Simulation summary

| compound | space group | system | theory | remark | result | lab value |
|---|---|---|---|---|---|---|
| MoN | P-62m | - | GGA-PBEsol | - | calculated band-gap energy 0.00 eV | MoN (phase not stated): band gap 0 eV (a metal, no gap) |
| 51R-silicon carbide | - | +1.5% biaxial strain in the (0001) plane, other dimensions held | MACE-MPA-0 (machine-learned potential) | - | strain energy 8.557 meV/atom; average in-plane normal stress (+ tensile, − compressive) 8.421 GPa | - |
| RuO2 | P42/mnm | -0.5% uniaxial strain along [001] | GGA-PBEsol | - | minimum optical phonon frequency ω_min at the Γ point (imaginary modes negative) 177.5 cm^-1 | - |
| ordered Sn0.25Ge0.125Si0.625 | Cmm2, orthorhombic | - | GFN1-xTB (tight binding) | - | minimum optical phonon frequency ω_min at the Γ point (imaginary modes negative) 50.66 cm^-1 | - |
| magnesium zinc oxide MgZn2O3 | P3m1, trigonal | P3m1 order with 17% unlike pairs | LDA | doubtful: it includes the strain energy of another functional's geometry | energy relative to the P3m1 ordering with 33% unlike pairs 2.286 meV/atom | - |
| sodium palladium carbide Na2PdC2 | P-3m1, trigonal | +1% biaxial strain in the (0001) plane | HSE06@PBE | - | calculated direct band gap 1.700 eV | unstrained Na2PdC2 (P-3m1): smallest direct gap 2.09 eV (powder, diffuse reflectance) |
| V2SeO4F2 | Imma, orthorhombic | - | PBE+U | - | V/N 14.6 Å^3/atom | - |
| ordered PtGe0.125Si0.875 | Pm, monoclinic | - | GGA-PBE | - | DOS within ~0.4 eV of EF 0.259 states/eV per atom | - |
| gallium aluminum nitride GaAl2N3 | P63mc, hexagonal | - | GGA-PBEsol | - | energy relative to the P3m1 ordering with 17% unlike pairs 1.077 meV/atom | - |
| NaLaZr2O6 | Pmm2 | - | SevenNet-l3i5 (machine-learned potential) | - | V/N 14.6 Å^3/atom | - |
| Ge2Ga2Te5 | P-3m1 | +1.6% biaxial strain in the (0001) plane, other dimensions held | LDA | doubtful | DOS within ~0.2 eV of EF 0.382 states/eV per atom | - |
| Cd2ZnSSe2 | Cm, monoclinic | -1% biaxial strain in the (100) plane | revTPSS | - | calculated direct band gap 0.954 eV | - |
| cubic Rb3Bi | Fm-3m | +0.8% uniaxial strain along [110] | RPBE | - | V/N 51.3 Å^3/atom | - |
| ordered W0.5Mo0.5Te2 | P21/m, monoclinic | - | r²SCAN | - | DOS within ~0.4 eV of EF 0.287 states/eV per atom | - |
| potassium copper chromium oxide K3CuCr2O8 | P-3m1, trigonal | - | PET-OMat-S+D3(BJ) (machine-learned potential) | - | isotropic shear modulus μ (Hill approximation) 22.02 GPa; Hill-averaged Young's modulus 57.49 GPa; elastic stiffness constant C11 88.07 GPa; elastic stiffness constant C12 43.98 GPa; elastic stiffness constant C13 18.65 GPa; elastic stiffness constant C33 104.4 GPa | - |
| ordered HgS0.5Te0.5 | P-4m2, tetragonal | - | LDA | - | B0 54 GPa | - |
| ordered Hf0.5Zr0.5O2 | P-4m2, tetragonal | +3% uniaxial strain along [110], other dimensions held | GGA-PBE | doubtful | hole effective mass (harmonic mean over directions) 1.465 m₀ | - |
| ordered TiGa0.5Al0.5 | Pmmm, orthorhombic | +2% biaxial strain in the (001) plane, other dimensions held | GGA-PBEsol | - | DOS within ~0.2 eV of EF 0.872 states/eV per atom | - |
| wurtzite AlSb | P63mc | -2% biaxial strain in the (10-10) plane | PET-OMat-S (machine-learned potential) | - | strain energy 7.563 meV/atom; average in-plane normal stress (+ tensile, − compressive) -2.050 GPa | - |
| sodium bismuth sulfide | R-3m, rhombohedral | at 4.5 GPa | PBE0 | - | calculated direct band gap 2.822 eV | NaBiS2 (alloy, Fm-3m): band gap 1.4 eV (nanostructure, optical absorption) |
| CaMgMn2Bi4 | Pmm2 | - | LDA | - | net magnetic moment μ 0.00 Bohr magnetons per atom | - |
| scandium indium aluminum nitride ScInAlN3 | Cm, monoclinic | Cm order with 29% unlike pairs | LDA | - | heat of formation -1.33 eV per atom | - |
| HfPtS2Se2 | P2/m, monoclinic | - | PET-OMAD-S (machine-learned potential) | doubtful: it includes the strain energy of another functional's geometry | heat of formation -0.84 eV per atom | - |
| CaAl2ZrO6 | R32 | on the lattice of CaAl2TiO6 | r²SCAN | doubtful | conduction-band effective mass 1.30 m₀ | - |